First-principles data

Compound	Space group	System	expt.	Method	Remark	Result
TiSi3O8	Cmmm	-2.4% isotropic strain within the (100) plane	-	PW91	-	hole mass (harmonic mean over directions) 1.530 m_e
TiNbO4	Cmmm	-	-	WC	-	density of states within about 0.2 eV of the Fermi level 0.556 states/eV per atom
Sc2InGaSe6	R3	+2% biaxial strain in the (0001) plane	-	GGA-PBEsol	-	energy relative to the unstrained cell 6.049 meV/atom; mean in-plane stress, positive in tension 2.093 GPa
bcc indium metal	-	external pressure of 1 GPa	In (I4/mmm) at ambient pressure: volume = 26.14 Å³/atom (diffraction)	PET-OMAD-S (machine-learned potential)	-	volume 25.2 Å³/atom
In3PAs2	P3m1	-	-	GGA-PBE	-	volume 28.5 Å³/atom
Bi2STe2	R3m	-	Bi2STe2 (R-3m): volume = 32.48 Å³/atom (diffraction)	PBE+D3(BJ)	-	volume 30.4 Å³/atom
CdPb5Te6	C2/m	+2% [100] uniaxial strain	-	HSE06@PBE	-	calculated smallest direct gap 1.353 eV
NbTaLiNaSe6	R3	-	-	MACE-MPA-0+D3(BJ) (machine-learned potential)	without LO-TO splitting	highest zone-center phonon 276 cm-1
Ni2Mo	I4/mmm	-	-	GGA-PBE	-	density of states within about 0.2 eV of the Fermi level 0.791 states/eV per atom; mean Fermi velocity 1.812 10⁵ m/s
FeCo2	P-3m1	-	-	GGA-PBEsol	-	lattice constant a 2.466 Å; lattice constant c 6.072 Å; density 9.023 g/cm³; mean distance to the nearest neighbour 2.444 Å
BiSb3SeTe5	R3m	-	-	PBE+D3	doubtful: the gap is so narrow that the bands may be crossed or inverted	calculated smallest direct gap 0.119 eV
MnGe2	I4/mcm	-	-	revTPSS	-	density of states within about 0.2 eV of the Fermi level 0.511 states/eV per atom; spin polarisation near the Fermi level -15.03 %; largest spin moment on one atom 1.743 μB
Ge4SSeTe2	Cm	-	-	DFT-LDA	-	hole mass (harmonic mean over directions) 0.315 m_e
In2O3	Pbcn	-1% biaxial strain in the (100) plane	-	PET-MAD-S 1.6 (machine-learned potential)	-	energy relative to the unstrained cell 2.150 meV/atom; mean in-plane stress, positive in tension -2.800 GPa
arsenious sulfide (As2S3)	-	sheet	-	HSE06@PBE	-	calculated smallest direct gap 1.918 eV
Pt2SSe3	P2/m	-4.5% [010] uniaxial strain	-	PBE+D3(BJ)	-	lattice constant a 6.541 Å; lattice constant b 3.553 Å; lattice constant c 9.854 Å; density 9.566 g/cm³; mean distance to the nearest neighbour 2.452 Å; shortest distance from S to its first shell of neighbours 2.400 Å
Ni3Fe3AsP2	Pm	-	-	MACE-MPA-0 (machine-learned potential)	-	lowest optical phonon at the zone centre (negative if imaginary) 81.56 cm⁻¹
Ti3Nb2CN4	R3m	+1% uniaxial strain along [0001]	-	GGA-PBEsol	-	calculated band gap 0.00 eV
tungsten(IV) sulfide (WS2)	-	sheet	-	r2SCAN+rVV10	-	calculated band gap 1.97 eV
arsenic (As)	C2/m	-	As (grey amorphous): band gap = 1.2 eV (300 K)	r²SCAN	-	calculated band gap 0.00 eV
NaCsGe2Br6	Pm	-	-	r²SCAN	doubtful	hole mass (harmonic mean over directions) 1.976 m_e
Mo3WS4Se4	Cm	+1.5% [001] uniaxial strain	-	PBE+D3(BJ)	-	longest distance from W to its first shell of neighbours 2.529 Å; mean transverse strain -0.273 %
MgCd2ZnS4	P3m1	+0.8% uniaxial strain along [11-20]	-	GGA-PBEsol	-	calculated smallest direct gap 1.340 eV
In2TeS	P2/m	-	-	GGA-PBE	-	volume 30.0 Å³/atom